{"compound": "cubic caesium lead chloride", "space_group": "#198", "measured": "CsPbCl3 (Pm-3m): volume 35.22 Å³/atom (diffraction)", "method": "r2SCAN+rVV10", "mean atomic volume [A^3/atom]": 37.4}
{"compound": "rhombohedral Cs2RbInCl6", "space_group": "#146", "method": "r2SCAN+rVV10", "mean atomic volume [A^3/atom]": 35.0}
{"compound": "B19 MoRh", "method": "r2SCAN", "mean atomic volume [A^3/atom]": 14.5}
{"compound": "rhombohedral silver bismuth sulphide", "space_group": "#166", "measured": "AgBiS2 (P-3m1): volume 22.79 Å³/atom (diffraction)", "method": "PBE", "mean atomic volume [A^3/atom]": 22.6}
{"compound": "orthorhombic RbTlSe", "space_group": "#62", "method": "r2SCAN+rVV10", "mean atomic volume [A^3/atom]": 34.9}
{"compound": "VOBr", "space_group": "Pmmn", "measured": "volume 17.92 Å³/atom (diffraction)", "method": "r2SCAN+rVV10", "mean atomic volume [A^3/atom]": 17.9}
{"compound": "triclinic (PCl3)(POCl3)", "space_group": "#2", "method": "r2SCAN+rVV10", "mean atomic volume [A^3/atom]": 25.5}
{"compound": "hexagonal cerium tribromide", "space_group": "#176", "method": "r2SCAN+U", "mean atomic volume [A^3/atom]": 31.3}
{"compound": "cubic Rb3TaTe4", "space_group": "#217", "method": "r2SCAN", "mean atomic volume [A^3/atom]": 43.6}
{"compound": "rhombohedral AgWF7", "space_group": "#146", "method": "r2SCAN+rVV10", "mean atomic volume [A^3/atom]": 12.3}
{"compound": "Al2W3O12", "space_group": "R3", "method": "r2SCAN", "mean atomic volume [A^3/atom]": 16.9}
{"compound": "trigonal CuScS2", "space_group": "#156", "measured": "volume 18.40 Å³/atom (diffraction)", "method": "PBE", "mean atomic volume [A^3/atom]": 18.4}
{"compound": "C15 HfV2", "measured": "volume 16.87 Å³/atom (diffraction)", "method": "r2SCAN", "mean atomic volume [A^3/atom]": 16.6}
{"compound": "ScTi2Cu2Si3", "space_group": "Cmcm", "method": "PBE", "mean atomic volume [A^3/atom]": 14.9}
{"compound": "LiFePdF6", "space_group": "R3", "method": "r2SCAN+U", "mean atomic volume [A^3/atom]": 12.4}
{"compound": "tetragonal Gd2Pt2BiSb", "space_group": "#115", "method": "r2SCAN", "mean atomic volume [A^3/atom]": 24.9}
{"compound": "monoclinic CsAg2F7", "space_group": "#15", "system": "ISPIN = 1", "method": "r2SCAN", "mean atomic volume [A^3/atom]": 17.7}
{"compound": "avogadrite (KBF4)", "space_group": "Pnma", "measured": "volume 13.97 Å³/atom (diffraction)", "method": "r2SCAN", "mean atomic volume [A^3/atom]": 13.4}
{"compound": "orthorhombic diantimony pentoxide", "space_group": "#43", "measured": "Sb2O5 (C2/c): volume 11.37 Å³/atom (diffraction)", "method": "r2SCAN", "mean atomic volume [A^3/atom]": 12.2}
{"compound": "orthorhombic RbLuMgSe3", "space_group": "#63", "method": "r2SCAN+rVV10", "mean atomic volume [A^3/atom]": 28.4}
{"compound": "MgZn3S4", "space_group": "I-42m", "method": "r2SCANh", "mean atomic volume [A^3/atom]": 20.3}
{"compound": "triclinic NiMoO4(OH)", "space_group": "#2", "method": "r2SCAN+U", "mean atomic volume [A^3/atom]": 12.3}
{"compound": "hexagonal iridium monoboride", "space_group": "#187", "method": "r2SCAN", "mean atomic volume [A^3/atom]": 10.8}
{"compound": "tetragonal CrB2O6", "space_group": "#121", "method": "r2SCAN", "mean atomic volume [A^3/atom]": 14.6}
{"compound": "orthorhombic MnV2O7", "space_group": "#65", "method": "r2SCAN+U", "mean atomic volume [A^3/atom]": 19.5}
{"compound": "triclinic Rb3AsTe3", "space_group": "#2", "method": "r2SCAN+rVV10", "mean atomic volume [A^3/atom]": 40.7}
{"compound": "Tc3P", "space_group": "I-42m", "method": "r2SCAN", "mean atomic volume [A^3/atom]": 13.6}
{"compound": "hexagonal CsLaFeO3", "space_group": "#194", "method": "r2SCAN+U", "mean atomic volume [A^3/atom]": 19.8}
{"compound": "pyrite-type palladium difluoride", "measured": "PdF2 (P42/mnm): volume 13.64 Å³/atom (diffraction)", "method": "r2SCAN", "mean atomic volume [A^3/atom]": 12.6}
{"compound": "rhombohedral LaAlH6", "space_group": "#166", "method": "r2SCAN", "mean atomic volume [A^3/atom]": 9.7}
{"compound": "cubic calcium pyroniobate", "space_group": "#227", "measured": "volume 12.56 Å³/atom (diffraction)", "method": "r2SCAN", "mean atomic volume [A^3/atom]": 12.9}
{"compound": "hexagonal GdHS", "space_group": "#194", "method": "PBE", "mean atomic volume [A^3/atom]": 15.7}